Experiment gives unstrained ZnS (F-43m) a highest zone-centre phonon of 277.5 cm⁻¹ (16 K, Raman scattering). When 8H-ZnS in P6$_{3}$mc (biaxially strained by -1.5% in the (0001) plane) is calculated with GGA-PBEsol (remark: without LO-TO splitting), the highest Γ-point phonon frequency is 347 1/cm.
We ran GGA-PBE on α-quartz SiO2 in P3221 (-1.2% biaxial strain in the (10-10) plane) and found that its strain energy is 1.347 meV atom⁻¹ and its average in-plane normal stress (+ tensile, − compressive) is -1.128 GPa.
We ran GGA-PBEsol on O6 Sr2 Ti1 Zr1 in P4mm and found that its a-axis lattice constant is 4.000 Å, its unit-cell edge length c is 8.141 Å, its crystallographic density D$_{x}$ is 5.231 g/cm^3 and its average nearest-neighbour interatomic distance is 2.100 Å.
When GaAl2N3 in Cm (-0.75% biaxial strain in the (010) plane) is calculated with GGA-PBEsol, the V/N is 10.7 Å3/atom.
When NbMoSe3Te in P3m1 is calculated with PBE+rVV10L, the electronic density of states near the Fermi level (within about 0.2 eV) is 0.472 states/eV per atom.
When Al1 As3 Ga1 In1 in Pmm2 (+1.5% [001] uniaxial strain) is calculated with GGA-PBEsol, the CBM effective mass is 0.03 m_0.
We ran GGA-PBE on Rb2Cd2Cl3I3 in P-4m2 (on the lattice of Cs2Cd2Cl3I3) and found that its CBM effective mass is 0.16 m_0.
We ran GGA-PBEsol on Hf2Ti2NbN5 in Cm (-1% uniaxial strain along [001]) and found that its electronic density of states near the Fermi level (within about 0.2 eV) is 0.310 states/eV per atom, its strain energy is 1.731 meV atom⁻¹ and its uniaxial normal stress (compression negative) is -5.349 GPa.
We ran r²SCAN on Sn3Si3N8 in P-6 and found that its CBM effective mass is 0.30 m_0.
We ran GGA-PBEsol on Ge3 La1 Rh1 in I4mm and found that its V/N is 19.4 Å3/atom.
We ran GGA-PBEsol on InScO3 in P63/mmc and found that its lowest ω$_{opt}$(Γ) (< 0 if imaginary) is 69.32 1/cm, its orientationally averaged electronic relative permittivity ε$_{r}$,∞ is 4.681, its directionally averaged long-wavelength refractive index is 2.163 and its linear birefringence (e-ray index minus o-ray index) is -0.014.
We ran PET-OMat-S (machine-learned potential) on N5 Nb2 Ti3 in I4/mmm (+2% [100] uniaxial strain) and found that its V/N is 10.3 Å3/atom.
As measured, Al (Fm-3m) has a = 4.05 Å (fcc) and a density of 2.7 g/cm³ (cubic, 293 K). We ran GGA-PBEsol on Al and found that its a-axis lattice constant is 4.012 Å, its crystallographic density D$_{x}$ is 2.775 g/cm^3 and its average nearest-neighbour interatomic distance is 2.837 Å.
We ran SevenNet-0 (machine-learned potential) on As1 O6 Sb1 Tl6 in Cm (P = 1 GPa) and found that its V/N is 22.2 Å3/atom.
We ran r²SCAN on As1 In1 Pt5 in P4/mmm and found that its electronic density of states near the Fermi level (within about 0.2 eV) is 0.159 states/eV per atom.
When Cs2 O3 Pb1 in Cmcm is calculated with GGA-PBE, the V/N is 23.9 Å3/atom.